Calculated properties

At the DFT-r2SCAN level, MgHf₄S₈ (space group C2/m) shows a volume of 21.4 Å³ per atom.
At the DFT-r2SCAN level, Ba5Zn5In (space group P-6m2) shows a volume of 32.0 Å³ per atom.
According to DFT-r2SCAN, Ta₂Cr₃Ga (space group R3̄m) has a volume of 13.9 Å³ per atom.
According to r2SCAN+rVV10, MgMoTeO₆ (space group P2₁2₁2) has a volume of 12.9 Å³ per atom. Experiment gives it a volume of 13.12 Å³/atom (296 K, diffraction).
According to DFT-r2SCAN, ScPd₄Cu (space group C2/m) has a volume of 15.1 Å³ per atom.
According to r2SCAN+rVV10, C7H4FeN2O6 (space group Pna21) has a volume of 10.9 Å³ per atom.
At the r2SCAN+U+rVV10 level, RbLiCrCl₆ (space group C2) shows a volume of 27.1 Å³ per atom.
At the r2SCAN+U level, Cs₃CuCd₂F₉ (space group C2/m) shows a volume of 16.9 Å³ per atom.
According to DFT-r2SCAN, Mg₂TaPt₉ (space group P4/mmm) has a volume of 15.3 Å³ per atom.
At the DFT-r2SCAN level, Zr₃GeN₂ (space group P6₃/mmc) shows a volume of 14.5 Å³ per atom.
At the DFT-r2SCAN level, Zr₃FeRh₂ (space group P4/mmm) shows a volume of 17.3 Å³ per atom.
According to r2SCAN+rVV10, CuScSnTe₃ (space group P2₁/m) has a volume of 27.2 Å³ per atom.
At the r2SCAN+rVV10 level, C7H19Cl2N3OPtS (space group Cc) shows a volume of 10.6 Å³ per atom.
According to r2SCAN+rVV10, CsRbGd₂Te₄ (space group P6̄m2) has a volume of 38.4 Å³ per atom.
At the DFT-r2SCAN level, LaCoAsN (space group P4/nmm) shows a volume of 15.8 Å³ per atom.
According to r2SCAN+U, Ac₂FeIrO₈ (space group P1̄) has a volume of 13.8 Å³ per atom.
According to r2SCAN+rVV10, C₁₆H₁₀HgN₄S₄ (space group C2) has a volume of 12.1 Å³ per atom. Experiment gives it a volume of 12.51 Å³/atom (105 K, diffraction).
According to DFT-r2SCAN, LaRh2Al2 (space group I4/mmm) has a volume of 18.9 Å³ per atom.
According to r2SCAN+rVV10, RbK₂SbCl₆ (space group R3) has a volume of 33.4 Å³ per atom.
According to r2SCAN+U, Rb₄SrMn₃F₁₂ (space group Im3̄m) has a volume of 16.6 Å³ per atom.
According to r2SCAN+rVV10, C₁₉H₁₅ClN₂O (space group P1̄) has a volume of 9.8 Å³ per atom.
At the DFT-r2SCAN level, Sr₂CaTeO₆ (space group Fm3̄m) shows a volume of 14.0 Å³ per atom. In experiments on Sr2CaTeO6 (P21/c), the volume is 13.91 Å³/atom (diffraction).
According to DFT-r2SCAN, Mg₂CoH₅ (space group I4mm) has a volume of 8.0 Å³ per atom.
According to DFT-r2SCAN, NaVIO₆ (space group P312) has a volume of 12.8 Å³ per atom.